Fe(SeO3)F (P21/c): calculated and measured properties

### Volume
| source | value | notes |
|---|---|---|
| measured | 12.81 Å³/atom | 293 K, diffraction |
| r2SCAN+U | 12.93 Å³/atom | calculated |
| PBE+U | 13.46 Å³/atom | calculated |